Formula  Space group  System  Functional  Atomic volume [Å³ per atom]  experiment
monoclinic C5FeO5  C2/c  at 2 GPa  HSE06+D3  14  C5FeO5 (C2/c) at ambient pressure: volume 16.01 Å³/atom (diffraction)